Compound; Space group; Theory; Calculated band gap [eV]; measured
SnHfCl6; P-31c; hybrid DFT (HSE06); 3.1; -
KSc2F7; Cmmm; hybrid DFT (HSE06); 8.3; -
LiOH·H2O; C2/m; HSE06+D3; 6.8; -
LuCuAu2Cl6; P-1; DFT (r2SCAN); 2.4; -
PtRb2S2; Immm; HSEsol; 2.4; -
Zr2N2Se; P6_3/mmc; GW (G0W0@r2SCAN); 1.2; -
lutetium hafnate; Ama2; hybrid DFT (HSE06); 5.3; -
LaCs3Cl6; Fm-3m; DFT (r2SCAN); 5.4; -
Fe2MnTa3; P4/mmm; DFT (r2SCAN); 0.0; -
WZnRa2O6; Fm-3m; hybrid DFT (HSE06); 4.5; -
cesium metazirconate; Cmcm; HSEsol; 5.4; -
CuMgScS3; R3m; hybrid DFT (HSE06); 1.0; -
Pt2PbTe3; P-3m1; r2SCAN+rVV10; 0.0; -
niobium(III) nitride; P-62m; DFT (r2SCAN); 0.0; NbN (Fm-3m): band gap = 0 eV (a metal, no gap)
alpha-anhydrous magnesium chloride; -; hybrid DFT (HSE06); 6.9; band gap = 9.2 eV
Ir3OsEu2Si4; P-4m2; DFT-PBE; 0.0; -